| compound | space group | theory | result | experiment |
|---|---|---|---|---|
| La4Ag3Li | Pmm2 | DFT-r2SCAN | volumetric mass density 6.367 g/cm³; average nearest-neighbour interatomic distance 3.034 Å; cell parameter a 4.109 Å; unit-cell parameter b 4.976 Å; cell length c 11.30 Å; mean Ag-site bond distance (CN = 9) 3.197 Å | - |
| V₃Pt | Pm3̄m | DFT-r2SCAN | volumetric mass density 10.44 g/cm³; average nearest-neighbour interatomic distance 2.695 Å; cell parameter a 3.811 Å; mean Pt-site bond distance (CN = 12) 2.695 Å | a = 3.918 Å (diffraction) |